Calculations on Cs2MoI6 (space group Fm-3m) with r2SCAN+rVV10 yield a formation energy from the elements of -1.00 eV/atom. Calculations on Co2La2O3S2 (space group I4/mmm) with DFT-r2SCAN yield a formation energy from the elements of -2.24 eV/atom. Calculations on B1 silver fluoride with DFT-r2SCAN yield a formation energy from the elements of -1.14 eV/atom. Experiment gives it a formation enthalpy of -204.6 kJ/mol (rock salt (B1), 298.15 K). With r2SCAN+U, we obtain for CaF5Fe (space group P2_1/c) a formation energy from the elements of -3.32 eV/atom. With DFT-r2SCAN, we obtain for CdO4Sr3 (space group Pm-3m) a formation energy from the elements of -2.51 eV/atom. Calculations on PbSc3 (space group I4/mmm) with DFT-r2SCAN yield a formation energy from the elements of -0.34 eV/atom. With DFT-r2SCAN, we obtain for cadmium orthoborate (space group Pnnm) a formation energy from the elements of -1.92 eV/atom. Calculations on SrIn2O4 (space group Pnma) with DFT-r2SCAN yield a formation energy from the elements of -2.24 eV/atom. With DFT-r2SCAN, we obtain for layered perovskite Ca3O7Ti2 a formation energy from the elements of -3.42 eV/atom. When it is measured, the formation enthalpy is -3999.1 kJ/mol (298 K). With DFT-r2SCAN, we obtain for ThNi5 (space group P6/mmm) a formation energy from the elements of -0.36 eV/atom. Experimentally, it has a formation enthalpy of -208.8 kJ/mol (high-temperature direct synthesis calorimetry). With DFT-r2SCAN, we obtain for Al4Co2Fe (space group I4/mmm) a formation energy from the elements of -0.33 eV/atom. Calculations on sulfur (space group Pbcn) with r2SCAN+D4 yield a formation energy from the elements of 0.02 eV/atom. As measured, S (monoclinic β, P21/c) has a formation enthalpy of 0.3 kJ/mol (relative to rhombic sulfur). With r2SCAN+U, we obtain for manganese orthosilicate (space group Pnma) a formation energy from the elements of -2.53 eV/atom. In the lab, Mn2SiO4 (Pnma) shows a formation enthalpy of -1730.5 kJ/mol (298 K). With r2SCAN+U, we obtain for LaMn3Cr4O12 (space group Im-3) a formation energy from the elements of -2.48 eV/atom. Calculations on CaGeSr (space group Pnma) with DFT-r2SCAN yield a formation energy from the elements of -0.73 eV/atom. Calculations on GeSb4Se4 (space group P-3m1) with r2SCAN+rVV10 yield a formation energy from the elements of -0.18 eV/atom. With r2SCAN+rVV10, we obtain for silicon diselenide (space group P2_1/c) a formation energy from the elements of -0.50 eV/atom. As measured, SiSe2 (phase not stated) has a formation enthalpy of -177.6 kJ/mol (single crystal, 298.15 K, fluorine combustion calorimetry). With DFT-r2SCAN, we obtain for Ba2Cu3NdO6 (space group P4/mmm) a formation energy from the elements of -2.09 eV/atom. Calculations on In3S2Se2 (space group C2/m) with DFT-r2SCAN yield a formation energy from the elements of -0.68 eV/atom. Calculations on SbScTe (space group Pnma) with r2SCAN+rVV10 yield a formation energy from the elements of -0.99 eV/atom. With DFT-r2SCAN, we obtain for C14 HfAl2 (space group P63/mmc) a formation energy from the elements of -0.52 eV/atom. With DFT-r2SCAN, we obtain for B2CeRu (space group Pnma) a formation energy from the elements of -0.61 eV/atom. With r2SCAN+rVV10, we obtain for AlNaO4Si (space group Pca2_1) a formation energy from the elements of -3.00 eV/atom. In the lab, AlNaO4Si (nepheline, P63) shows a formation enthalpy of -497 kcal/mol (298 K). Calculations on Ra2Cu2O5 (space group Pna21) with r2SCAN+U+rVV10 yield a formation energy from the elements of -1.65 eV/atom. With DFT-r2SCAN, we obtain for Ba3SiI2 (space group Fddd) a formation energy from the elements of -1.35 eV/atom. Calculations on B4Co5Y2 (space group Fmmm) with DFT-r2SCAN yield a formation energy from the elements of -0.45 eV/atom. With DFT-r2SCAN, we obtain for LiCo5S8 (space group F-43m) (no spin) a formation energy from the elements of -0.55 eV/atom. With DFT-r2SCAN, we obtain for SrLaNiRuO6 (space group Pc) a formation energy from the elements of -2.32 eV/atom. Calculations on cesium tetrathiotungstate (space group Pnma) with r2SCAN+rVV10 yield a formation energy from the elements of -1.22 eV/atom. Calculations on Cs2HgSe2 (space group Pbam) with r2SCAN+rVV10 yield a formation energy from the elements of -1.05 eV/atom. Calculations on AlMg2Sc (space group Pmmm) with DFT-r2SCAN yield a formation energy from the elements of -0.20 eV/atom. With r2SCAN+rVV10, we obtain for wurtzite HgS (space group P63mc) a formation energy from the elements of -0.20 eV/atom. In experiments on HgS (phase not stated), the formation enthalpy is -58.2 kJ/mol (298 K).